Computed values

compound	symmetry	system	measured	method	remark	result
KYRuH6	F-43m	neutral Y-on-Ru antisite, 72-atom cell, from the pure elements	-	PBEsol	-	ΔE$_f$ 2.69 eV
melilite-type Be$_2$Nd$_2$SiO$_7$	-	-	saturation moment per atom 0.2033 μB (2 K, field-saturated magnetisation at 12 T)	HSE06	-	net spin moment 0.50 Bohr magnetons per atom
WAl$_{12}$	Im-3, cubic	zinc on the aluminum site, substituted fraction x = 1/24	-	r2SCAN	-	electronic density of states near the Fermi level (within about 0.4 eV) 0.358 states/eV per atom
Cu2ZnTiS4	Pmn21	-	-	PET-OMAD-S (machine-learned potential)	-	ΔH$_f$ -0.76 eV/atom
In4GaP4As	Imm2	(010) surface, 8.2 Å film	-	HISS	-	computed E$_g$ (direct) 2.123 eV
Ta3NbGa2	Amm2	-	-	PET-OMAD-S (machine-learned potential)	-	transverse wave speed c$_T$ in a polycrystalline solid 2.193 km/s; Debye characteristic temperature from elastic data 286.1 K
VRu$_4$Ge$_3$	I4/mmm, tetragonal	neutral vanadium-on-ruthenium antisite, supercell size: 32 atoms	-	GAM	-	electronic density of states near the Fermi level (within about 0.4 eV) 0.534 states/eV per atom; spin polarization around the Fermi energy 26.84 %; net μ$_{spin}$ per cell 1.315 μ_B; maximum site-projected spin moment 0.785 μ_B
BaSnO3	R-3c	-	BaSnO3 (Pm-3m): density 7.23 g/cm³ (calculated from lattice parameter)	PBEsol	-	mass per unit volume 7.186 g/cm^3; mean nearest-neighbor separation 2.226 Å; lattice constant a 5.836 Å; c lattice constant 14.29 Å; average distance from Ba to its 3 nearest neighbors 2.877 Å
ScNiZnAl	Imm2, orthorhombic	-	-	HSE06	-	computed E$_{gap}$ 0.00 eV
V$_3$Ga$_2$C	P4$_1$32, cubic	aluminum on the gallium site, substituted fraction x = 1/8	-	LDA	doubtful: it includes the strain energy of another functional's geometry	substitution energy -0.12 eV
Cd2SeTe	P-4m2	neutral Cd interstitial, 32-atom cell, from the pure elements	-	r2SCAN	-	ΔE$_f$ 2.30 eV
pilsenite (Bi$_4$Te$_3$)	-	germanium on the bismuth site (6-fold site), substituted fraction x = 1/16	-	HSE06	-	computed energy gap between occupied and unoccupied states 0.000 eV
BaFe$_2$Ga$_5$	C2/m, monoclinic	-	-	PET-OMat-S (machine-learned potential)	-	atomic volume 19.5 Å^3/atom
Nb4N5	I4/m	P substituting for N (5-fold site), 1 in 20	-	r2SCAN	-	substitution energy 3.06 eV
PdAu$_2$In$_6$	Immm, orthorhombic	-	-	PET-MAD-S 1.6 (machine-learned potential)	-	lowest zone-center optical phonon frequency (negative if imaginary) 36.62 cm^-1
Mg$_4$IrPtSi$_2$	P-6m2, hexagonal	neutral silicon vacancy (next to 3 Pt), supercell size: 32 atoms	-	r2SCAN	-	electronic density of states near the Fermi level (within about 0.4 eV) 0.262 states/eV per atom
WFePt2	P4/mmm	-	-	PBEsol	-	lattice constant a 2.718 Å; c lattice constant 7.737 Å
CaMgPt$_2$Al$_2$	P-3m1, trigonal	-	-	MS-B86bl	-	electronic density of states near the Fermi level (within about 0.2 eV) 0.391 states/eV per atom
La$_2$NiCuO$_6$	-	slab model of the (11-20) surface, approximately 11 Å thick	-	PBEsol	-	WF 5.74 eV
(0 1 0)-oriented Hf$_2$CoSi$_2$ surface	C2/m, monoclinic	5.8 Å slab	-	PBEsol	-	WF 4.29 eV
(11-20)-oriented HfTi$_3$C$_2$N$_2$ surface	R3m, rhombohedral	6.1 Å slab	-	MACE-MPA-0 (machine-learned potential)	-	surface energy per unit area 2.89 J m⁻²
Hf2SSe3	Pmn21	sheet, 3 layers	bulk Hf2SSe3 (alloy, P-3m1): band gap 1.35 eV (300 K, optical absorption edge)	HISS	-	computed E$_g$ (direct) 1.622 eV; reciprocal of the direction-averaged inverse hole effective mass 0.215 mₑ
BaVSn2F8	P-1	(110) surface, 10.4 Å film	-	vdW-DF2	-	WF 3.61 eV
(1 0 0)-oriented ZnAl surface	P4/nmm, tetragonal	7.0 Å slab	-	optB88-vdW	doubtful	electronic density of states near the Fermi level (within about 0.2 eV) 0.401 states/eV per atom
Hf$_3$W$_3$C$_4$Si$_2$	P3m1, trigonal	-	-	r2SCAN	-	lattice constant a 3.209 Å; c lattice constant 17.62 Å
Sc2In3GaN6	Cm	As substituting for N (site 6 of 6), 1 in 24	-	r2SCAN	-	substitution energy 3.93 eV
TiNiSnS$_3$	-	bismuth on the tin site in a sheet, substituted fraction x = 1/6	-	HSE06	doubtful: it includes the strain energy of another functional's geometry	substitution energy -0.04 eV
La2Ni2GeSi	P4mm	Ga substituting for Si, 1 in 4	-	vdW-DF-cx	doubtful: it includes the strain energy of another functional's geometry	substitution energy 0.47 eV
CuZnF5	C2/c	neutral F vacancy (site 1 of 3), 28-atom cell, from the pure elements	-	PBEsol	not the ground state	ΔE$_f$ 1.28 eV
MoAu$_5$	Amm2, orthorhombic	-	-	PBEsol	-	electronic density of states near the Fermi level (within about 0.4 eV) 0.617 states/eV per atom; spin polarization around the Fermi energy 11.62 %; maximum site-projected spin moment 0.692 μ_B
BaSrTiS$_4$	I4mm, tetragonal	-	-	r2SCAN	-	atomic volume 24.7 Å^3/atom
(1 0 0)-oriented Ca$_4$PdIn surface	C2/c, monoclinic	8.5 Å slab	-	HSE06	-	electronic density of states near the Fermi level (within about 0.2 eV) 0.601 states/eV per atom